First-principles data

Formula & Space group & Case & lab value & Theory & Remark & Result \\
\hline
Pb₂SbBr & P3m1 & same cell size and shape as Pb₂SbI & - & DFT-PBE & - & mean nearest-neighbour (NN) spacing 3.133 Å; mean Br-site bond distance (CN = 4) 3.342 Å \\
low cristobalite (SiO₂) & - & +2.4% axial strain along [100] at fixed cross-section & unstrained SiO2 (P42/mnm): optical gap = 8.75 eV (single crystal, 290 K, optical absorption threshold) & DFT-PBEsol & - & computed lowest direct bandgap 5.510 eV \\
Ge₂SSe & Pmn2₁ & - & Ge2SSe (alloy, Pnma): smallest direct gap = 1.38 eV (polarised absorption and photoreflectance) & GW (G0W0@PBE) & - & computed lowest direct bandgap 1.422 eV \\
Sn₂STe & P4/mmm & - & - & HSE03 & doubtful: the step to a band edge, which was taken from another method's bands, may not hold here & computed band-gap energy 0.00 eV \\
HfSiO₄ & Fmmm & +1.2% (100) biaxial strain & - & DFT-PBEsol & - & conduction-band effective mass 0.82 mₑ \\
Pt2NiAg2Cu7 & Pmm2 & - & - & AM05 & doubtful: it includes the strain energy of another functional's geometry & ΔHf -0.01 eV atom⁻¹ \\
wurtzite CdS & - & -0.8% (0001) biaxial strain & unstrained CdS (P63mc): electronic permittivity = 5.23, refractive index = 2.48 (at 630 nm) & DFT-PBE & doubtful & ε∞ (isotropic average) 6.115; polarization-averaged long-wavelength refractive index 2.473 \\
NiCoFe₄ & Pm & - & - & MEAM (force field) & - & wavenumber of the lowest-lying optical phonon at the Brillouin zone centre (negative if imaginary) 71.65 cm^-1 \\
SnCSi₂O₈ & C2 & +3% (010) biaxial strain, out-of-plane dimension fixed & - & DFT-PBE & doubtful & directionally averaged hole effective mass (harmonic mean) 3.889 mₑ \\
CuSn₅O₆ & Pmm2 & - & - & PBE+D3(BJ) & - & computed band-gap energy 0.00 eV \\
WTiO4 & Cmmm & at 8 GPa & - & DFT-PBEsol & - & length of lattice vector a 6.564 Å; b-axis lattice constant 6.779 Å; lattice parameter c 2.807 Å; ρ 7.864 g/cm^3; mean nearest-neighbour (NN) spacing 1.946 Å; shortest W–X distance (X in the first shell) 1.935 Å \\
Rh₃NdC & Pm3̄m & +1.5% (001) biaxial strain, out-of-plane dimension fixed & - & DFT-PBEsol & - & strain-induced change in total energy 9.010 meV per atom; average in-plane stress (tensile positive) 6.536 GPa \\
Tl3AsS3 & R3m & +2% biaxial strain in the (11-20) plane, other dimensions held & - & DFT-PBEsol & - & mean nearest-neighbour (NN) spacing 2.585 Å; shortest As–X distance (X in the first shell) 2.272 Å; longest As bond length in the first coordination shell 2.276 Å \\
SnSiO₄ & Cmmm & +1% (010) biaxial strain & - & r2SCAN+rVV10 & - & computed lowest direct bandgap 2.764 eV \\
AlGaInP₃ & Cm & - & - & PBEsol+D3(BJ) & - & mean atomic volume 21.7 Å^3/atom \\
TaTi₂ZrSi₄ & Pmmm & at 16 GPa & - & DFT-PBEsol & - & mean atomic volume 14.0 Å^3/atom \\
Ga₃InN₂As₂ & Pm & - & - & DFT-PBE & - & mean atomic volume 18.5 Å^3/atom \\
Mo3Fe3Ge2 & Pmmm & - & - & DFT-PBE & - & longest Mo bond length in the first coordination shell 2.919 Å \\
TaNaO₃ & R3c & - & - & DFT-PBEsol & - & wavenumber of the lowest-lying optical phonon at the Brillouin zone centre (negative if imaginary) 65.34 cm^-1 \\
ZrTiBa₂O₆ & P4/mmm & at 4.5 GPa & - & DFT-PBEsol & - & length of lattice vector a 4.062 Å; lattice parameter c 8.064 Å; ρ 6.360 g/cm^3; mean nearest-neighbour (NN) spacing 2.156 Å; shortest Zr–X distance (X in the first shell) 2.031 Å; longest Zr bond length in the first coordination shell 2.102 Å \\
HoAs & Fm3̄m & +3% (110) biaxial strain & - & DFT-PBEsol & not the ground state; doubtful: the cells may be in different spin or electronic states, so their differences needn't come from the stated change & lattice strain Δd/d0 of the (110) planes -1.608 % \\
Cs2TlFeF6 & Fm-3m & - & - & DFT-PBE & - & mean atomic volume 20.6 Å^3/atom \\
CrLi₂O₃ & Cc & - & - & DFT-r2SCAN & - & magnetic moment 0.33 Bohr magnetons per atom \\
GaSc₂YN₄ & P4/mmm & - & - & DFT-r2SCAN & - & computed lowest direct bandgap 0.685 eV \\